Calculated properties

## CoNiB (Ima2), -1.5% biaxial strain in the (001) plane
MACE-MPA-0 (machine-learned potential) results
volume: 8.6 Å^3/atom

## ordered In0.5Ga0.5Se (I4cm)
LDA results
volume: 24.3 Å^3/atom

## As2P5I3 (Cm)
PBE+D3(BJ) results
volume: 26.0 Å^3/atom

## Cu2GaAlO4 (C2/m)
PBEsol+U results
volume: 10.4 Å^3/atom

## brannerite-type zinc metavanadate (C2/m), -3.6% uniaxial strain along [010]
r2SCAN results
volume: 11.2 Å^3/atom
measured: unstrained ZnV2O6 (C2): volume 11.07 Å³/atom (diffraction)

## Nb2TiVO8 (Pmmm)
r2SCAN results
volume: 11.1 Å^3/atom

## Au2CuSn3 (C2/m), -1.2% biaxial strain in the (100) plane
PBEsol results
volume: 20.8 Å^3/atom

## ThDy (Pm-3m)
PBEsol+U results
remark: not the ground state; doubtful: the cell isn't fully relaxed
volume: 30.0 Å^3/atom

## HfGe3O8 (C2/m)
MACE-MPA-0 (machine-learned potential) results
volume: 10.4 Å^3/atom

## Al2NP (P3m1)
PBE results
volume: 15.4 Å^3/atom

## ordered Hf0.5Zr0.5Ni3 (P-6m2)
PBEsol results
volume: 12.5 Å^3/atom

## rock-salt barium monoxide
PET-OMat-S (machine-learned potential) results
volume: 22.1 Å^3/atom

## ordered InP0.2As0.8 (I-4), -3% uniaxial strain along [100]
PBE results
volume: 28.9 Å^3/atom

## tungstenite (tungsten disulphide) (P63/mmc)
rev-vdW-DF2 results
volume: 18.0 Å^3/atom
measured: volume 17.68 Å³/atom (diffraction)

## Cd6SeS2Te3 (P31m)
r2SCAN+SOC results
volume: 30.7 Å^3/atom

## Na2LiNi3O6 (P-1), -1.5% biaxial strain in the (010) plane
PBEsol results
volume: 9.2 Å^3/atom

## ordered In0.75Ga0.25N (P3m1)
PET-OMat-S (machine-learned potential) results
volume: 15.0 Å^3/atom

## α-cristobalite silicon dioxide (P41212), -1% uniaxial strain along [001]
non-SCC DFTB (tight binding) results
volume: 13.4 Å^3/atom
measured: unstrained SiO2 (P41212): volume 14.36 Å³/atom (301 K, diffraction)

## Y3Sc2InN6 (P3m1), -1% biaxial strain in the (0001) plane
PET-MAD-S 1.6 (machine-learned potential) results
volume: 13.0 Å^3/atom

## ordered ZrGe0.5Si0.5O4 (I-4), -1.2% uniaxial strain along [110]
MACE-MPA-0+D3(BJ) (machine-learned potential) results
volume: 10.4 Å^3/atom

## Hf3SiO8 (P2/m)
PBEsol results
volume: 11.3 Å^3/atom

## Na6AsPO8 (P23), at 7.5 GPa
r2SCAN results
volume: 11.9 Å^3/atom

## indium monobismuthide (InBi) (R-3m)
LDA results
volume: 27.7 Å^3/atom
measured: InBi (P4/nmm): volume 29.88 Å³/atom (diffraction)

## Hf9Mn8Ni3 (I4/m)
PBE results
volume: 15.4 Å^3/atom